Computed values

| Compound | Symmetry | System | Functional | Calculated minimum direct band gap [eV] | expt. |
|---|---|---|---|---|---|
| triclinic BaCaGe₄Se₁₀ | P1 | - | DFT-HSE06 | 1.149 | - |
| hexagonal PF₅ | P6₃/mmc | at 1 GPa | vdW-DF2 | 6.821 | - |
| orthorhombic AlB₂P₂As | Imm2 | -0.5% biaxial strain in the (100) plane | LC-ωPBE | 6.146 | - |
| KSeO2F | P21/m | -0.8% uniaxial strain along [100] | evGW0@r2SCAN | 7.567 | - |
| tetragonal ordered Mg₀.₂₅Cd₀.₇₅O | I4/mmm | - | DFT-HSE06 | 2.639 | - |
| triclinic Zn₃V₂O₈ | P1̄ | at 5 GPa | DFT (LDA) | 2.317 | Zn3V2O8 (Cmce) at ambient pressure: band gap = 2.96 eV (powder, UV-vis absorption edge with integrating sphere) |
| KAg2YCl6 | R-3 | - | DFT-HSE06 | 4.793 | - |
| tetragonal GeMg₄SeTe₄ | I4/mmm | at 4 GPa | DFT-HSE06 | 1.205 | - |
| monoclinic RuO₄ | C2/c | at 3 GPa | r2SCAN+D3(BJ)-ATM+SOC | 2.605 | - |
| orthorhombic GaO | Immm | +1.5% biaxial strain in the (001) plane | PBEsol+SOC | 1.647 | - |
| orthorhombic AsPO₄ | Cmcm | - | GW (G0W0 from PBEsol) | 6.213 | - |
| cubic ordered Sc₀.₇₅In₀.₂₅N | Pm3̄m | - | GW (G0W0 from HSE06) | 1.659 | - |